Computed values

Q: What does hybrid DFT (HSE06) give for Nb2MoAu [Fm-3m]?
A: The lowest Γ-point phonon frequency excluding acoustic modes (imaginary reported as negative) is 124.7 cm-1.

Task: estimate the hybrid DFT (HSE06) result for CrSnGe [I4mm, tetragonal].
Answer: ω_max(Γ) of the simulation cell 302.8 cm-1 and mixing energy relative to CrSn2 and CrGe2 in the I4/mmm structure 22.25 meV per atom

Task: estimate the r²SCAN+rVV10 result for ordered VS1.5Te0.5 [P3m1, trigonal].
Answer: formation energy per atom -0.94 eV atom⁻¹

Q: What does rVV10 give for ordered In0.5Ga0.5As0.5P0.25Sb0.25 [Cmm2, orthorhombic] (remark: doubtful: it includes the strain energy of another functional's geometry)?
A: The formation energy per atom is -0.17 eV atom⁻¹.

Q: What does DFT (r2SCAN) give for AuTaO3 [R-3c]?
A: The lowest Γ-point phonon frequency excluding acoustic modes (imaginary reported as negative) is -49.32 cm-1.

Task: estimate the DFT (PBEsol) result for ZrMoN [P4/nmm] (+1% uniaxial strain along [110], other dimensions held).
Answer: DOS near EF (about ±0.2 eV) 0.429 states/eV per atom, ħω_p (directional average) 5.160 eV, product of resistivity and electron mean free path, averaged over directions 11.62 10⁻¹⁶ Ω m², energy difference ΔE with respect to the unstrained lattice 2.092 meV per atom and longitudinal stress in uniaxial tension (+) or compression (−) 4.935 GPa

Task: estimate the HISS+SOC result for Cu2HgSnSe3Te [Cm, monoclinic] (ε_biax = -1% in the (010) plane) (remark: doubtful).
Answer: calculated minimum vertical band gap 0.492 eV

Q: What does BEEF-vdW give for La2AlPtGe2 [Pc]?
A: The calculated energy gap is 0.00 eV.

Q: What does N12 give for CsB2NbO6 [R-3m, rhombohedral] (remark: doubtful)?
A: The hole effective mass (harmonic mean over directions) is 2.035 mₑ.

Q: What does SevenNet-0 (machine-learned potential) give for BaCaOSe [P63mc, hexagonal] (fixed BaCaOS cell)?
A: The lowest Γ-point phonon frequency excluding acoustic modes (imaginary reported as negative) is 45.96 cm-1.

Task: estimate the DFT (r2SCAN) result for HfGe2 (hafnium digermanide) [Cmcm, orthorhombic] (ε_biax = -0.75% in the (001) plane).
Answer: unit-cell parameter a 3.756 Å, unit-cell parameter b 14.92 Å, c lattice constant 3.772 Å, mass density 10.18 g/cm^3, average nearest-neighbor distance 2.666 Å and shortest Hf–neighbor distance in the first coordination shell 2.752 Å
In experiments on HfGe2 (Cmcm), a = 3.815, b = 15.004, c = 3.78 Å (diffraction, on the paper's own axes).

Q: What does DFT (r2SCAN) give for Li2AgAl3Te6 [P31m, trigonal]?
A: The hole effective mass (harmonic mean over directions) is 0.389 mₑ, the ω_max(Γ) of the simulation cell is 344.3 cm-1 and the mixing energy relative to AgAlTe2 and LiAlTe2 in the P3m1 structure is -0.822 meV per atom.

Task: estimate the hybrid DFT (HSE06) result for ordered In0.5Ga0.25Al0.25Sb [Amm2, orthorhombic].
Answer: average distance between Ga and its 4 nearest neighbours 2.688 Å

Q: What does TPSS give for NiAs-type AlP [P63/mmc] (at 2 GPa)?
A: The DOS near EF (about ±0.2 eV) is 0.127 states/eV per atom.

Task: estimate the hybrid DFT (HSE06) result for Ga2NAs [R3m, rhombohedral].
Answer: DOS near EF (about ±0.2 eV) 0.091 states/eV per atom

Q: What does r²SCAN+SOC give for NbW2Pd3 [P4/mmm, tetragonal]?
A: The average volume per atom is 15.4 Å^3/atom.